Simulation summary

Crystal	Symmetry	System	Theory	Remark	Computed band gap [eV]	experimental value
Ba2FHI2	P-4m2	keeping the Ba2HFBr2 lattice	PBEsol	-	3.17	-
Ta2MoPd	Fm-3m	-	HSE06	-	0.00	-
B4Rh2Ta	Immm	uniaxial strain ∥ [001]: -1.5%	HSE06	-	0.00	-
tetragonal As2BaZn2	-	-	HSE06	-	0.33	band gap 0.23 eV (tetragonal ThCr2Si2-type (beta), ceramic, four-probe dc conductivity)
CdHgS3SeZn2	Pm	-	SCAN0	-	2.37	-
ZrTiO4 (zirconium titanate)	Pc	keeping the HfZrO4 lattice	r²SCAN	-	3.16	unstrained ZrTiO4 (alloy, Pbcn): band gap 3.65 eV (diffuse reflectance at room temperature)
HKSn	Ama2	-	AM05	-	0.45	-
Al8NP7	P-4m2	-	PBEsol	-	0.74	-
stannite silver zinc tin sulfide	-	+1.5% isotropic strain within the (001) plane	GW (G₀W₀@r²SCAN)	-	1.29	-
HfReS2Te2	P3m1	-	HISS+SOC	-	0.00	-
Ag4InTe8Y3	C2/m	-	r²SCAN	doubtful: so small a gap may close between the k-points	0.04	-
ZnTe (zinc telluride)	-	uniaxial strain ∥ [111]: +1%	HSE06	-	2.19	unstrained ZnTe (sphalerite, F-43m): band gap 2.25 eV (at Γ)